DFT results

DFT (PBE) gives strontium titanium ruthenium oxide (Sr₂TiRuO₆) (space group I4/m) a near-Fermi-level density of states (DOS, window half-width ≈ 0.2 eV) of 0.248 states/eV per atom, a spin polarisation near the Fermi level of -79.69 % and a largest single-site spin moment (m_max) of 1.369 μ_B.
PET-OMat-S (machine-learned potential) gives TiSi (titanium monosilicide) (space group Cmmm) (under an applied pressure of 5 GPa) a lowest ω_opt(Γ) (< 0 if imaginary) of 172.8 cm⁻¹.
PET-MAD-S 1.6 (machine-learned potential) gives ordered Sc₀.₈In₀.₂N (space group Immm) ((010) biaxial strain, ε = +1.6%) a V/N of 11.8 Å3/atom.
PBE+U gives Cr2Mn5SbO12 (space group C2/m) a largest single-site spin moment (m_max) of 4.000 μ_B.
DFT (PBEsol) predicts that Na6ZnSn2 (space group C2/m) has a V/N of 27.5 Å3/atom. In the lab, it shows a volume of 28.26 Å³/atom (293 K, diffraction).
r2SCAN meta-GGA predicts that hafnium tin selenide (HfSnSe₄) (space group Cmmm) (same cell size and shape as TiSnSe₄) has a ⟨d_NN⟩ of 2.605 Å and an average Hf-site bond length (6 nearest neighbors) of 2.607 Å.
DFT (PBE) predicts that yttrium indium nitride (YInN₂) (space group P3m1) has an effective mass of electrons of 0.13 m₀.
DFT (PBEsol) predicts that ordered Ge₀.₃₇₅Si₀.₆₂₅ (space group Amm2) ((100) biaxial strain, ε = -2%) has an a-axis lattice constant of 3.947 Å, a unit cell dimension b of 7.642 Å, a unit cell dimension c of 10.79 Å, a ρ of 3.655 g/cm³, a ⟨d_NN⟩ of 2.345 Å and a minimum distance from Ge to its nearest neighbors of 2.362 Å.
DFT-LDA predicts that 1T-titanium(IV) selenide ((0001) biaxial strain, ε = +1%) has a V/N of 20.0 Å3/atom. Experiment gives unstrained TiSe2 (P-3m1) a volume of 21.80 Å³/atom (diffraction).
SevenNet-0 (machine-learned potential) gives MnAuCoNi₅ intermetallic (space group Pmmm) a V/N of 11.8 Å3/atom.
DFT (PBE) predicts that Li3Ag3Sn2 (space group R3m) has a near-Fermi-level density of states (DOS, window half-width ≈ 0.2 eV) of 0.258 states/eV per atom.
DFT (PBEsol) predicts that ordered AlP₀.₅As₀.₅ (space group R3m) has a speed of sound (shear waves, polycrystal) of 3.723 km s⁻¹ and a Θ_D (elastic) of 442.7 K.
revTPSS gives indium copper oxide (InCuO) (space group Cmme) a near-Fermi-level density of states (DOS, window half-width ≈ 0.4 eV) of 0.165 states/eV per atom.
HSE06 hybrid DFT predicts that strontium silver lead oxide (SrAg₄PbO₄) (space group C2) ((010) biaxial strain, ε = -3%) has a computed minimum vertical band gap of 2.986 eV.
GW (G0W0 from LDA) predicts that cubic lead(II) titanate has a computed minimum vertical band gap of 2.822 eV.
DFT (PBEsol) predicts that LiNbO3-type ZnSnO3 (space group R3c) (-2% uniaxial strain along [11-20]) has a mean ε_trans of 0.699 %.
GFN1-xTB (tight binding) gives gallium aluminum arsenide (Ga₄Al₃As₇) (space group Cm) (Cm chemical order, 52% hetero-pairs) a total energy with respect to the Cm configuration with 48% unlike-atom pairs of -1.308 meV per atom.
DFT (PBE) gives rock-salt silver monochloride ((110) biaxial strain, ε = -1.5%) a lowest ω_opt(Γ) (< 0 if imaginary) of 83.29 cm⁻¹, an average electronic part of the relative permittivity of 4.972 and a long-wavelength refractive index n_∞ averaged over polarisation directions of 2.230. In the lab, unstrained AgCl (Fm-3m) shows an electronic permittivity of 4. In the lab, unstrained AgCl (face centered cubic, Fm-3m) shows a refractive index of 2.07 (at 600 nm).
r2SCAN meta-GGA gives AlN (aluminium nitride) (space group P-6m2) a computed bandgap energy of 0.76 eV. Measurements on AlN (2H, P63mc) find a band gap of 6.2 eV (300 K).
DFT (PBE) gives lanthanum yttrium oxide (LaY₅O₉) (space group Cm) ((001) biaxial strain, ε = +1.6%) an effective mass of electrons of 1.13 m₀.
r2SCAN meta-GGA predicts that jadeite (AlNaSi₂O₆) ((001) biaxial strain, ε = -1.5%) has a distance from silicon to the furthest atom in its first coordination sphere of 1.641 Å and a perpendicular strain ε_⊥ along the (001) normal of 0.750 %.
MACE-MPA-0 (machine-learned potential) predicts that manganese iron boride (MnFeB₂) (space group P2₁/m) has a V/N of 7.8 Å3/atom.
DFT (PBEsol) gives wurtzite CdS (space group P63mc) (+1.2% uniaxial strain along [0001]) an a-axis lattice constant of 4.109 Å, a unit cell dimension c of 6.792 Å, a ρ of 4.832 g/cm³, a ⟨d_NN⟩ of 2.524 Å, a minimum distance from S to its nearest neighbors of 2.524 Å and a distance from sulfur to the furthest atom in its first coordination sphere of 2.533 Å. In the lab, unstrained CdS (greenockite, P63mc) shows a density of 4.8 g/cm³ (specific gravity of mineral). In the lab, unstrained CdS (wurtzite, P63mc) shows a = 4.137 Å (300 K).
revPBE gives Fe₂Co₃Ni₃ intermetallic (space group P-4m2) ((001) biaxial strain, ε = -2.4%) a net spin moment of 1.50 Bohr magnetons per atom.
PBE+U predicts that ZrGeO₄ (zirconium orthogermanate) (space group I-4m2) (remark: doubtful) has a direction-averaged hole mass m_h (harmonic mean) of 6.022 m₀.
DFT (PBE) predicts that TaN (tantalum(III) nitride) (space group P6₃/mmc) has a V/N of 10.8 Å3/atom. As measured, it has a volume of 9.89 Å³/atom (diffraction).
Stillinger-Weber (force field) gives Hg5SSe3Te (space group Imm2) an incompressibility of 51 GPa.
CHGNet 0.3.0 (machine-learned potential) gives hcp yttrium (space group P6₃/mmc) a V/N of 32.9 Å3/atom. Measurements on it find a volume of 33.79 Å³/atom (diffraction).
DFT (PBEsol) predicts that TaNbV2O10 (space group P4) (remark: doubtful) has a direction-averaged hole mass m_h (harmonic mean) of 1.644 m₀.
PBE0 predicts that B2AlP2As (space group P3m1) (-1.2% uniaxial strain along [0001]) has a computed minimum vertical band gap of 2.991 eV.
optB88-vdW gives Ba3Ti2ZrO9 (space group Cmmm) (remark: doubtful: it includes the strain energy of another functional's geometry) a ΔE_f of -3.50 eV per atom.
DFT (PBE) predicts that Rh (elemental rhodium) (space group Fm-3m) has a near-Fermi-level density of states (DOS, window half-width ≈ 0.2 eV) of 1.389 states/eV per atom, a mean Fermi velocity ⟨v_F⟩ of 5.827 10⁵ m/s, a modulus of rigidity (Hill average) of 155.9 GPa, a polycrystalline Young's modulus (Hill) of 389.7 GPa, an elastic tensor component C11 of 416.6 GPa and an elastic tensor component C12 of 181.1 GPa. As measured, Rh (Fm-3m) has a shear modulus of 153 GPa, a Young's modulus of 370 GPa, a C11 of 413 GPa (fcc, 300 K) and a C12 of 193.5 GPa (single crystal, 300 K).